orthorhombic SrZnF4 (strontium zinc fluoride) (space group Cmcm) was studied in SOGGA (remark: doubtful: it includes the strain energy of another functional's geometry), where its ΔEf equals -3.01 eV per atom.

TiNbRh6In4 (space group Pmmm) was studied in HISS (remark: doubtful: it includes the strain energy of another functional's geometry), where its total-energy difference E − E(ordered I4/mmm) equals 5.300 meV atom⁻¹.

Within r2SCAN+rVV10, MoTiTe4 (space group P-6m2) is found to have a calculated E_gap of 0.00 eV.

monoclinic C4H7BrINS2 (space group Cc) (under 12 GPa pressure) was studied in HSE06+D3(BJ), where its calculated smallest valence-to-conduction band gap at the same k-point equals 3.211 eV.

Fe2CoPd (space group I4/mmm) was studied in WC, where its DOS within ~0.2 eV of EF equals 0.932 states/eV per atom, its avg. Fermi velocity vF equals 3.245 10⁵ m/s, its spin polarization near the Fermi level equals -58.24 % and its maximum local spin moment equals 2.698 μB.

orthorhombic Mg2Hg3SeSTe3 (space group C222_1) was studied in PET-OMAD-S+D3(BJ) (machine-learned potential) (remark: without LO-TO splitting), where its highest optical phonon frequency at Γ equals 296 cm-1.

2H-WTe2 was studied in r2SCAN+rVV10, where its reflectance at 589 nm equals 42.34 %, its n at 589 nm equals 4.427, its imaginary part of the refractive index at 589 nm equals 1.122, its n at 193 nm equals 1.389 and its imaginary part of the refractive index at 193 nm equals 2.108.

monoclinic Ge3Si2C (space group Cm) (-2% isotropic strain within the (001) plane) was studied in PET-OMat-S (machine-learned potential), where its atomic volume equals 17.5 Å³/atom.

tetragonal Zr3NbCN3 (space group P4/mmm) was studied in PBEsol, where its DOS within ~0.2 eV of EF equals 0.349 states/eV per atom, its polycrystalline shear modulus in the Voigt-Reuss-Hill approximation equals 177.6 GPa, its E_Hill equals 439.2 GPa, its C11 equals 591.8 GPa, its C12 equals 112.0 GPa and its C13 equals 112.5 GPa.

Within LDA, cubic Mg6GeO8 (space group Fm-3m) (-1.6% isotropic strain within the (001) plane) is found to have a calculated E_gap of 4.43 eV.

Within OFR2, tetragonal Ti4Ru5Al intermetallic (space group P4/mmm) is found to have a calculated E_gap of 0.00 eV.

cubic perovskite LaScO3 (space group Pm-3m) was studied in PBEsol, where its atomic volume equals 13.1 Å³/atom. When LaScO3 (Pnma) is measured, the volume is 13.31 Å³/atom (diffraction).

orthorhombic Hf2SnGeO8 (space group Cmmm) was studied in LDA, where its calculated E_gap equals 1.88 eV.

TiNi2Si6 (space group P-3m1) was studied in PBEsol+DMFT, where its highest long-lived on-site d-electron moment in the paramagnetic (PM) phase equals 0.153 μB, its largest instantaneous d-shell magnetic moment equals 1.647 μB and its mass enhancement m*/m equals 1.100.

NaCo4F13 (space group I-4) was studied in r²SCAN, where its magnetic moment per atom equals 0.00 μ_B/atom.

Within PET-OMat-S (machine-learned potential), tetragonal HfZr3Pt4Pd8 intermetallic (space group I4/mmm) is found to have a K0 of 185 GPa.

B19 VPt (space group Pmma) (uniaxial strain ∥ [100]: +3.6%, transverse dimensions constant) was studied in r²SCAN, where its avg. Fermi velocity vF equals 3.070 10⁵ m/s and its axial stress under uniaxial loading (tensile positive) equals 14.11 GPa.

hexagonal Ta2Cr2AlC3 (tantalum chromium aluminum carbide) (space group P6_3/mmc) was studied in r²SCAN, where its DOS within ~0.4 eV of EF equals 0.234 states/eV per atom, its spin polarization near the Fermi level equals 1.29 % and its maximum local spin moment equals 1.707 μB.

SrCa3Ni4 (space group P3m1) was studied in PET-OMat-S (machine-learned potential), where its ΔEf equals -0.14 eV per atom.

Within rev-vdW-DF2, trigonal TeAsBr (space group P3m1) is found to have a directionally averaged hole effective mass (harmonic mean) of 0.582 m0, a polycrystalline shear modulus in the Voigt-Reuss-Hill approximation of 17.66 GPa, an E_Hill of 44.04 GPa, a C11 of 72.87 GPa and a C12 of 18.26 GPa.

Within BEEF-vdW, trigonal SiP4Se7 (space group P-3m1) is found to have a ΔEf of 0.14 eV per atom.

Ag3Sn (space group P63/mmc) was studied in r²SCAN, where its DOS within ~0.2 eV of EF equals 0.264 states/eV per atom.

Within PBEsol, monoclinic MgAgScSe3 (magnesium silver scandium selenide) (space group Cm) is found to have a K0 of 52 GPa.

Within r²SCAN, cubic MgZr3P (magnesium zirconium phosphide) (space group Pm-3m) is found to have a ΔEf of -0.42 eV per atom.